Formula  Space group  Case  Functional  Remark  Result  expt.
MoTe4W  -  two-dimensional (2D) nanosheet  GGA-PBE  -  EA 3.71 eV  -
graphite (C)  P6_3/mmc, No. 194  two-dimensional (2D) nanosheet, 1-layer  TPSS  doubtful  WF 4.11 eV  C (P63/mmc): work function = 4.8 eV (film, 7 layers, Kelvin probe force microscopy in ultra-high vacuum)
Ga5InS3Se3  -  two-dimensional (2D) nanosheet  GGA-PBEsol  doubtful  valence band maximum below the vacuum level 5.96 eV  -
rock-salt HfC  Fm-3m  Ti substituting for Hf, 1 in 16  GGA-PBE  doubtful  substitution energy E_sub 0.61 eV  -
hexagonal GaS  -  two-dimensional (2D) nanosheet, 1-layer  revPBE+D3(BJ)  doubtful: the cell isn't fully relaxed  cleavage energy E_cl 0.52 J/m²  -
ScInGeSiO7  P1  -  SevenNet-0+D3(BJ) (machine-learned potential)  -  bulk elastic modulus 138 GPa  -
BiSbSe2Te  R3m, No. 160  two-dimensional (2D) nanosheet, 1-layer  rVV10  -  formation energy from the elements -0.15 eV/atom  -
(11-20)-oriented NaNbO3 surface  R3c, No. 161  t_film = 5.4 Å  LDA  -  average nearest-neighbour interatomic distance 1.947 Å; geometric slab thickness excluding atomic radii 4.094 Å; shortest interatomic distance 1.774 Å  -
HfTiO4  P21/m  (010) surface, 7.7 Å film  GGA-PBEsol  -  theoretical lowest direct band-gap energy E_dir 3.908 eV  -
PdSSe  P2_13, No. 198  -  GGA-PBE  doubtful: the average over energy may be far from the value at the Fermi level itself, and can even change the other way  N(E) within ~0.4 eV of E_F 0.559 states/eV per atom  -
P4Sr3  Cc, No. 9  -  r²SCAN  -  cell parameter a 5.860 Å; unit-cell parameter b 17.43 Å; unit-cell edge length c 7.741 Å  -
3R-MoS2  R3m  sheet, 3 layers  r²SCAN  doubtful  EA 4.27 eV  MoS2 (P63/mmc): electron affinity = 4 eV